DFT results

Formula, Symmetry, Theory, Result, observed
Na3HO, P21/m, DFT-r2SCAN, energy of formation -0.86 eV/atom, -
triclinic C30H22, P-1, r²SCAN+rVV10, volume 9.3 Å³/atom, "volume 10.15 Å³/atom (150 K, diffraction)"
tetragonal NbCu2NdSr2O8, I4/mcm, DFT-r2SCAN, mean spins with what they induce (Cu) 0.63 μB, -
triclinic C24H26CuO4, P-1, r²SCAN+rVV10, other spins edge below the valence band top 0.27 eV; other spins edge above the conduction band bottom 0.90 eV, -
monoclinic LaSbS3, P2_1/c, r²SCAN+rVV10, shear modulus 17.2 GPa; Young's modulus 43.3 GPa; Poisson ratio 0.26; density 4.61 g/cm³; hydrostatic bulk modulus 27.0 GPa; universal anisotropy index 1.0, -
orthorhombic Rh4Hf3Ge2Si2, Immm, DFT-r2SCAN, states at Fermi level with spin-orbit coupling 0.43 per eV per atom, -
tetragonal Bi2InAu4Sb, I4/mmm, r²SCAN+rVV10, "electrons per atom (filled shells, Sb 5p) 3.4; band centre from the Fermi level (filled shells, Sb 5p) -3.26 eV", -
orthorhombic Zn3Pt5La2, Ibam, DFT-r2SCAN, states at Fermi level with spin-orbit coupling 0.29 per eV per atom; cohesive energy with spin-orbit coupling 4.65 eV/atom, -